Computed values

BeCd2Te3 (P3m1) by PBEsol → lowest zone-center optical phonon frequency (negative if imaginary) 26.56 cm^-1, isotropic average of the lattice thermal conductivity tensor at room temperature 4.053 W m⁻¹ K⁻¹, lattice thermal conductivity κ_⊥ (normal to c) at room temperature 4.107 W m⁻¹ K⁻¹, κ_L,c(300 K) 3.947 W m⁻¹ K⁻¹, average κ_L at room temperature (isotopically pure) 4.131 W m⁻¹ K⁻¹
CrB-type TaB by MACE-MPA-0 (machine-learned potential) (remark: without LO-TO splitting) → highest Γ-point phonon frequency 570 cm^-1
ZrTiPt (P4/nmm) by BLYP → ΔE_f -0.7 eV atom⁻¹
NaNCO (R3m) by PBE0 → calculated E_gap 6.7 eV
AgSbTe2 (Pnma) by r²SCAN → V/N 33 Å³ per atom; vs measured: AgSbTe2 (P4/mmm): volume 27.91 Å³/atom (293 K, diffraction)
Mg3Pt2Cu (Cmmm) by PBEsol → ΔE_f -0.6 eV atom⁻¹
Cs4BeBi2 (R-3m) by SG4 → V/N 51 Å³ per atom
RbBa2O6At (R-3) by EV93 → average ε_∞ 3.527, directionally averaged long-wavelength refractive index 1.878, Δn (n_e − n_o) -0.002